First-principles data

| Compound | Symmetry | Functional | Volume [Å³ per atom] | lab value |
|---|---|---|---|---|
| Sc$_{4}$RhCu$_{2}$Al | #166 | r²SCAN | 17.5 | - |
| CrMnRh$_{6}$ | #187 | r²SCAN | 13.6 | - |
| Sr4Cu3Al | Pmm2 | r²SCAN | 29.6 | - |
| Ce$_{3}$ON$_{2}$ | #71 | r²SCAN | 16.2 | - |
| MnSb$_{4}$O$_{6}$Cl$_{2}$ | #19 | r2SCAN+U | 18.6 | volume = 18.14 Å³/atom (293 K, diffraction) |
| Nb3N | Pnma | r²SCAN | 15.1 | - |
| Sr3Bi2 | I-42d | r2SCAN+rVV10 | 39.4 | - |
| Ca$_{3}$Co$_{2}$Si$_{4}$O$_{14}$ | #8 | r2SCAN+U | 13.4 | - |
| ScZr$_{4}$In | #65 | r²SCAN | 23.0 | - |
| K2[B(OH)3](C2O4) | Pnma | r2SCAN+rVV10 | 11.7 | volume = 12.13 Å³/atom (302 K, diffraction) |
| Pd$_{4}$Pt$_{5}$Ag$_{2}$ | #12 | r²SCAN | 15.7 | - |
| Cs$_{2}$CuHgBr$_{6}$ | #139 | r2SCAN+rVV10 | 32.5 | - |